Formula & Symmetry & System & Method & Remark & Calculated VBM–CBM gap [eV] & expt. \\
\hline
C5GePbSi4Sn & Pm & - & AM05 & - & 0.00 & - \\
InGaAl2N4 & P3m1 & (11-20) surface, 8.1 Å film & AM05 & - & 1.32 & - \\
SnGeTe2 & P4/mmm & (110) surface, 15.3 Å film & HSE & doubtful: the step to a band edge, which was taken from another method's bands, may not hold here & 0.28 & - \\
PbS2Zn & Cm & (010) surface, 7.6 Å film & GGA-PBEsol & doubtful: the cells may differ in a second way, such as a distortion that only some of them made, so their differences needn't come from the stated change & 2.01 & - \\
Na3BS3 & C2/c & - & HSE06@PBE & - & 3.67 & - \\
wurtzite MgTe & - & (10-10) surface, 8.0 Å film & LDA & - & 2.34 & bulk MgTe (β, wurtzite, P63mc): band gap = 3.49 eV (direct) \\
ordered Mg0.5Zn0.5O & I4_1/amd & (001) surface, 8.5 Å film & PBE0@PBE & - & 3.85 & Mg0.5Zn0.5O (alloy, P63mc): band gap = 4.5 eV (film) \\
ordered Ga0.5Al0.5N & P3m1 & (11-20) surface, 6.3 Å film & HSE06@PBE & - & 3.53 & - \\
AlCZr2 MAX phase & - & (10-10) surface, 11.4 Å film & GGA-PBEsol & - & 0.00 & - \\
rhombohedral LiNbO3 & R3c & - & LDA & - & 3.53 & optical gap = 3.7 eV (298 K) \\
wurtzite AlAs & P63mc & (10-10) surface, 10.3 Å film & HSE & doubtful: the k-points may have missed a band edge, or a crossing of bands & 2.23 & bulk AlAs (F-43m): band gap = 2.17 eV (300 K, indirect) \\
Cr4MnVO8 & F-43m & - & PW91 & not the ground state & 0.00 & - \\
Zn3SiO5 & P4/nmm & - & HSE & - & 3.39 & - \\
O4Sn3Zn & Pmm2 & two-dimensional crystal, 2 layers & HSEsol & - & 1.73 & - \\
ordered CoBr0.5Cl2.5 & Amm2 & - & LDA & - & 0.61 & - \\
AlGaS3 & C2/m & (001) surface, 6.9 Å film & GGA-PBE & - & 1.87 & - \\
CaCd2La & Fm-3m & (110) surface, 8.1 Å film & GGA-PBE & - & 0.00 & - \\
VNbO5 & C2/m & - & GGA-PBEsol & - & 1.02 & - \\
CaPtGa & Pnma & (010) surface, 6.6 Å film & r²SCAN & - & 0.00 & - \\
alpha-As2Te3 & C2/m & (100) surface, 13.9 Å film & HSE06@PBE & - & 0.88 & bulk As2Te3 (C2/m): band gap = 1.0 eV (298 K) \\
CsI & Fm-3m & - & LDA (VWN) & - & 3.55 & CsI (Pm-3m): band gap = 6.4 eV \\
AgCd & P-6m2 & (11-20) surface, 6.0 Å film & GGA-PBEsol & - & 0.00 & bulk AgCd (Pm-3m): band gap = 0 eV (metallic, no gap) \\
Ni2Pt & I4/mmm & (110) surface, 9.3 Å film & GGA-PBEsol & - & 0.00 & - \\
Ga2Sc2P3N & I4/mmm & - & WC & - & 0.00 & - \\